PBEsol predicts that the tantalum niobium carbide TaNb<sub>5</sub>C<sub>6</sub> in R32, no. 155 (-1% biaxial strain in the (0001) plane) has an atomic volume of 12.7 A^3/atom.

PET-OMAD-S (machine-learned potential) gives ordered Rb<sub>0.5</sub>K<sub>0.5</sub>C in Cc, no. 9 an atomic volume of 26.9 A^3/atom.

When RhGa (Pm-3m) is measured, the volume is 13.55 Å³/atom (diffraction). r2SCAN predicts that B2 RhGa in Pm-3m has an atomic volume of 13.6 A^3/atom.

r2SCAN0 predicts that BaCuPTe<sub>4</sub> in I-4, no. 82 has an atomic volume of 36.9 A^3/atom.

PBEsol predicts that the scandium molybdenum nitride Sc<sub>3</sub>MoN<sub>4</sub> in P2/c, no. 13 has an atomic volume of 10.6 A^3/atom.

PBEsol predicts that pyrochlore Lu<sub>2</sub>V<sub>2</sub>O<sub>7</sub> in Fd-3m, no. 227 (at 6 GPa) has an atomic volume of 10.6 A^3/atom.

r2SCAN+rVV10 gives PdWS<sub>2</sub>Se<sub>2</sub> in P-3m1, no. 164 an atomic volume of 19.8 A^3/atom.

r2SCAN predicts that the tantalum zinc nitride Ta<sub>3</sub>ZnN in Cmcm, no. 63 has an atomic volume of 14.1 A^3/atom.

r2SCAN gives Al2TeS in P4/mmm an atomic volume of 21.5 A^3/atom.

rMS-RPBEl gives ScPt<sub>2</sub>Zn intermetallic in P4/mmm, no. 123 an atomic volume of 15.9 A^3/atom.

Experimentally, Ti (P63/mmc) has a volume of 17.66 Å³/atom (diffraction). HSE06 gives Ti (titanium) in P6/mmm, no. 191 an atomic volume of 16.9 A^3/atom.

PBEsol gives BaSc<sub>4</sub>Ga<sub>5</sub> intermetallic in P4/mmm, no. 123 an atomic volume of 20.3 A^3/atom.

PBEsol gives Hf<sub>2</sub>OsAl<sub>3</sub> intermetallic in P6<sub>3</sub>/mmc, no. 194 an atomic volume of 16.5 A^3/atom.

r2SCAN gives ordered Mg<sub>0.25</sub>Cd<sub>0.75</sub>Te in Pm-3m, no. 221 an atomic volume of 27.8 A^3/atom.

r2SCAN predicts that the barium cobalt oxide Ba<sub>3</sub>Co<sub>2</sub>O<sub>6</sub> in I4/mmm, no. 139 has an atomic volume of 15.0 A^3/atom.

PBEsol gives Ta<sub>2</sub>Nb<sub>4</sub>As<sub>3</sub>Bi<sub>3</sub> in Cm, no. 8 (+3% biaxial strain in the (100) plane) an atomic volume of 20.3 A^3/atom.

PET-OMat-S (machine-learned potential) gives Ga4N2PAs in P3m1 (P3m1 order with 10% unlike pairs) an atomic volume of 16.6 A^3/atom.

HISS predicts that Pt<sub>7</sub>In intermetallic in Fm-3m, no. 225 has an atomic volume of 15.4 A^3/atom.

GFN1-xTB (tight binding) gives Nb<sub>11</sub>Ru intermetallic in Immm, no. 71 an atomic volume of 18.4 A^3/atom.

PBEsol predicts that CaGeS2O8 in R-3m has an atomic volume of 12.1 A^3/atom.

PBEsol gives InGa<sub>2</sub>NAsP in Pm, no. 6 (Pm order with 56% unlike pairs) an atomic volume of 19.3 A^3/atom.

MEAM (force field) gives MoPd<sub>4</sub> intermetallic in I4/m, no. 87 (+3% biaxial strain in the (001) plane) an atomic volume of 15.0 A^3/atom.

MACE-MPA-0 (machine-learned potential) predicts that RuCo<sub>3</sub>NiAg<sub>3</sub> intermetallic in P1, no. 1 (P1 order with 40% unlike pairs) has an atomic volume of 14.0 A^3/atom.

r2SCAN predicts that Mn<sub>3</sub>FeCo<sub>4</sub> intermetallic in P4/mmm, no. 123 has an atomic volume of 11.5 A^3/atom.

PET-MAD-S 1.6 (machine-learned potential) predicts that the palladium nickel tin antimonide Pd<sub>7</sub>Ni<sub>2</sub>Sn<sub>2</sub>Sb in P-3m1, no. 164 (at 12 GPa) has an atomic volume of 14.5 A^3/atom.

r2SCAN gives AuGaOS in P21/c an atomic volume of 18.8 A^3/atom.

r2SCAN predicts that the lanthanum zirconium nitride LaZrN<sub>2</sub> in R-3m, no. 166 (+1.5% biaxial strain in the (0001) plane) has an atomic volume of 14.9 A^3/atom.

PBEsol predicts that Ni2AuAl in F-43m has an atomic volume of 12.8 A^3/atom.

PET-OMat-S (machine-learned potential) predicts that Ag<sub>2</sub>Zn<sub>3</sub>Ga<sub>3</sub> intermetallic in R32, no. 155 has an atomic volume of 16.9 A^3/atom.

MACE-MPA-0+D3(BJ) (machine-learned potential) gives KCN (potassium cyanide) in R3m, no. 160 (at 10 GPa) an atomic volume of 15.2 A^3/atom.

r2SCAN predicts that ZrCoNi2Al4 in P4/mmm has an atomic volume of 13.6 A^3/atom.

GAM predicts that KIrS2 in P-3m1 has an atomic volume of 20.7 A^3/atom.